Benchmark for SmGa2 (P6/mmm)

Volume: lab: 21.66 Å³/atom (diffraction) | calculated: PBEsol 21.02 Å³/atom; r²SCAN+rVV10 21.42 Å³/atom; r2SCAN 21.7 Å³/atom
Formation energy: lab: -221.1 kJ/mol, or -0.7638 eV/atom (formation enthalpy, high-temperature direct synthesis calorimetry) | calculated: r2SCAN -0.811 eV/atom; PBEsol -0.727 eV/atom; r²SCAN+rVV10 -0.825 eV/atom